DFT results

| compound | space group | theory | remark | ratio of bulk to shear moduli (K/G) | longitudinal speed of sound [km s⁻¹] | transverse sound velocity [km s⁻¹] | average acoustic velocity [km s⁻¹] | θD [K] | minimum lattice thermal conductivity κ_min [W/(m K)] | experimental value |
|---|---|---|---|---|---|---|---|---|---|---|
| CaYCo4Ge4 | P4/mmm | r²SCAN | metallic, and in good metals electrons carry most of the heat | 1.31 | 5.37 | 3.30 | 3.65 | 432 | 1.1 | - |
| CuNiF2 | R-3m | r2SCAN+U+rVV10 | metallic, and in good metals electrons carry most of the heat | 2.89 | 3.16 | 1.54 | 1.73 | 214 | 0.60 | - |
| Al3Ga2Zn | P-1, triclinic | r²SCAN | metallic, and in good metals electrons carry most of the heat | 4.52 | 4.53 | 1.87 | 2.12 | 250 | 0.72 | - |
| Pd2BiTe2 | P63/mmc, hexagonal | r2SCAN+rVV10 | metallic, and in good metals electrons carry most of the heat | 2.65 | 3.07 | 1.54 | 1.72 | 178 | 0.41 | - |
| ZnPd2Hf3 | P4mm, tetragonal | r²SCAN | metallic, and in good metals electrons carry most of the heat | 2.82 | 4.11 | 2.02 | 2.26 | 257 | 0.66 | - |
| Zn2Ni2Mn | C2/m, monoclinic | r²SCAN | metallic, and in good metals electrons carry most of the heat | 2.76 | 5.12 | 2.53 | 2.84 | 368 | 1.1 | - |
| InZnAg5 | P4/mmm, tetragonal | r²SCAN | metallic, and in good metals electrons carry most of the heat | 4.87 | 3.45 | 1.39 | 1.57 | 177 | 0.50 | - |
| RhMnSi | Pnma, orthorhombic | r²SCAN | metallic, and in good metals electrons carry most of the heat | 2.03 | 5.90 | 3.22 | 3.59 | 444 | 1.2 | - |
| spinel Mn2ZnO4 | - | r2SCAN+U | - | 2.46 | 6.80 | 3.49 | 3.91 | 526 | 1.6 | - |
| La2WCrC3 | Cm | r²SCAN | metallic, and in good metals electrons carry most of the heat | 1.62 | 5.10 | 2.97 | 3.29 | 389 | 0.97 | - |
| CaSiO3 | P21/m | r²SCAN | - | 2.31 | 7.15 | 3.75 | 4.19 | 530 | 1.5 | CaSiO3 (wollastonite, P-1): longitudinal speed of sound 7.48 km/s, transverse speed of sound 4.26 km/s, Debye temperature 594 K (from elastic constants) |
| Sn2ZnAu2 | P21/m, monoclinic | r²SCAN | metallic, and in good metals electrons carry most of the heat | 4.09 | 3.01 | 1.29 | 1.46 | 158 | 0.41 | - |
| SnRu6Sc5 | Cmmm, orthorhombic | r²SCAN | metallic, and in good metals electrons carry most of the heat | 2.35 | 5.59 | 2.91 | 3.26 | 383 | 0.99 | - |
| MoLaO4F | P21/c, monoclinic | r²SCAN | - | 2.70 | 4.73 | 2.35 | 2.64 | 312 | 0.83 | - |
| ZnVP2O7 | P-1 | r2SCAN+U | - | 1.56 | 6.21 | 3.65 | 4.04 | 540 | 1.5 | - |
| La4Ir2Au | R-3m | r2SCAN+rVV10 | metallic, and in good metals electrons carry most of the heat | 2.39 | 2.58 | 1.34 | 1.50 | 143 | 0.30 | - |
| Al3Sc5Sr | P63/mcm, hexagonal | r²SCAN | metallic, and in good metals electrons carry most of the heat | 1.38 | 6.10 | 3.71 | 4.10 | 428 | 0.93 | - |
| RuNiTi2Sb2 | I-42d, tetragonal | r²SCAN | - | 2.15 | 5.62 | 3.01 | 3.36 | 381 | 0.94 | - |
| TiSrO3 | R-3, rhombohedral | r²SCAN | - | 2.38 | 6.62 | 3.43 | 3.84 | 483 | 1.3 | TiSrO3 (Pm-3m): Debye temperature 490 K; TiSrO3 (perovskite, cubic, Pm-3m): longitudinal speed of sound 8.029 km/s (298 K, Hill average of single-crystal constants, ultrasonic pulse), transverse speed of sound 4.778 km/s (298 K, Hill average of single-crystal constants, ultrasonic pulse) |
| Ga2PtPdCa | P4/nmm, tetragonal | r²SCAN | metallic, and in good metals electrons carry most of the heat | 5.82 | 3.79 | 1.41 | 1.61 | 180 | 0.52 | - |
| AlCdLa3S7 | P63, hexagonal | r²SCAN | - | 2.06 | 4.54 | 2.47 | 2.75 | 286 | 0.64 | - |
| BiY6Sb3Te2 | C2/m, monoclinic | r2SCAN+rVV10 | metallic, and in good metals electrons carry most of the heat | 1.64 | 4.32 | 2.51 | 2.78 | 267 | 0.54 | - |
| Ag3K2CsSb2 | R-3m, rhombohedral | r2SCAN+rVV10 | - | 1.79 | 2.84 | 1.61 | 1.79 | 168 | 0.34 | - |
| Si | Ia-3 | r²SCAN | metallic, and in good metals electrons carry most of the heat | 1.24 | 8.66 | 5.40 | 5.95 | 671 | 1.6 | Debye temperature 517 K (polycrystal, calorimetric, low-temperature heat capacity); Si (Fd-3m): longitudinal speed of sound 9050 m/s (average value); Si (cubic, Fd-3m): transverse speed of sound 5.3 km/s |